Computed values

At the hybrid DFT (HSE06) level, Au3VSe4 (gold vanadium selenide) (space group P-43m, no. 215) (ε_biax = +0.75% in the (110) plane) shows a volume per atom of 28.0 Å^3/atom.

According to SevenNet-0+D3(BJ) (machine-learned potential), KScSe2 (potassium scandium selenide) (space group R-3m, no. 166) has a volume per atom of 25.5 Å^3/atom.

At the DFT (PBEsol) level, Zr3NbPd4Ga4 (space group Cm) shows a volume per atom of 16.3 Å^3/atom.

At the DFT-LDA level, CsK3NaH5 (space group Cm) shows a volume per atom of 20.3 Å^3/atom.

According to SG4, YAlSi2 (yttrium aluminum silicide) (space group P-3m1, no. 164) has a volume per atom of 19.1 Å^3/atom.

According to DFT (r2SCAN), Cs4TlBr5 (cesium thallium bromide) (space group I4, no. 79) (ε_biax = -0.5% in the (001) plane) has a volume per atom of 46.2 Å^3/atom.

According to rev-vdW-DF2, delta-AuSn (space group P63/mmc) (+0.5% uniaxial strain along [0001]) has a volume per atom of 24.1 Å^3/atom. Measurements on unstrained AuSn (P63/mmc) find a volume of 22.35 Å³/atom (diffraction).

At the DFT (r2SCAN) level, ScInAl2O6 (space group P-3m1) (at 8 GPa) shows a volume per atom of 10.3 Å^3/atom.

At the DFT-LDA level, the Ti-Al compound TiAl3 (space group P-1, no. 2) shows a volume per atom of 15.0 Å^3/atom.

According to r²SCAN+D3(BJ)-ATM+SOC, AuRhS2 (gold rhodium sulfide) (space group R-3m, no. 166) has a volume per atom of 18.7 Å^3/atom.

According to MACE-MPA-0 (machine-learned potential), CaNiOS (space group Cmc2_1, no. 36) has a volume per atom of 17.3 Å^3/atom.

At the PET-OMat-S (machine-learned potential) level, GeMo4Sn3 (space group P-43m, no. 215) shows a volume per atom of 28.6 Å^3/atom.

According to MS0, CuNO3 (space group R-3c, no. 167) has a volume per atom of 10.0 Å^3/atom.

At the DFT (PBEsol) level, GeS2Se2Si (space group P1, no. 1) shows a volume per atom of 24.5 Å^3/atom.

At the DFT (r2SCAN) level, Ra2SrCaBr8 (radium strontium calcium bromide) (space group C2/m, no. 12) shows a volume per atom of 36.5 Å^3/atom.

According to DFT (r2SCAN), N2OZr6 (space group P-31m, no. 162) has a volume per atom of 16.3 Å^3/atom.